First-principles data

1. KNO3 phase IV: PET-MAD-S 1.6+D3(BJ) (machine-learned potential) volume 15.0 Å3/atom [experiment: volume = 15.96 Å³/atom (298 K, diffraction)]
2. In6WO12 [R-3]: DFT-PBEsol volume 12.3 Å3/atom [experiment: volume = 12.19 Å³/atom (diffraction)]
3. rhombohedral TaNbCN [R-3m, rhombohedral], R-3m order with 12% unlike pairs: DFT-PBEsol volume 10.8 Å3/atom
4. rhombohedral ordered HgSe0.5Te0.5 [R-3m, rhombohedral]: DFT-PBEsol volume 25.1 Å3/atom
5. trigonal AgCu5Cl6 [P3m1, trigonal], +0.75% uniaxial strain along [11-20]: PET-OMat-S+D3(BJ) (machine-learned potential) volume 19.7 Å3/atom
6. monoclinic Ag2CuSn [P21/m, monoclinic]: DFT-PBEsol volume 16.8 Å3/atom
7. tetragonal Si5C [I-4m2, tetragonal], -2% uniaxial strain along [001]: DFT-r2SCAN volume 16.3 Å3/atom
8. AuCu3-type ScIn3: DFT-PBEsol volume 22.1 Å3/atom [experiment: volume = 22.18 Å³/atom (diffraction)]
9. trigonal LiCrTe2 [P-3m1, trigonal]: vdW-DF-cx volume 22.5 Å3/atom
10. trigonal Ge11Sn [P3m1, trigonal]: SevenNet-0 (machine-learned potential) volume 24.8 Å3/atom
11. CaCuAlSb2 [P3m1], +1.5% biaxial strain in the (0001) plane: vdW-DF-C09 volume 26.0 Å3/atom
12. TiMoCN [P3m1], +1% uniaxial strain along [0001]: SevenNet-l3i5 (machine-learned potential) volume 10.5 Å3/atom
13. rhombohedral Mg6ZnO7 [R-3m, rhombohedral], -0.8% uniaxial strain along [0001]: rigid-ion Morse (force field) volume 9.4 Å3/atom
14. CsPbCl2Br [P4/mmm]: DFT-PBE volume 39.7 Å3/atom
15. rock-salt TlI: DFT (LDA) volume 38.1 Å3/atom [experiment: TlI (Pm-3m): volume = 36.99 Å³/atom (diffraction)]
16. rhombohedral Cr2O3 [R-3c, rhombohedral], +2% biaxial strain in the (10-10) plane: rigid-ion Morse (force field) volume 10.1 Å3/atom [experiment: unstrained Cr2O3 (R-3c): volume = 9.64 Å³/atom (diffraction)]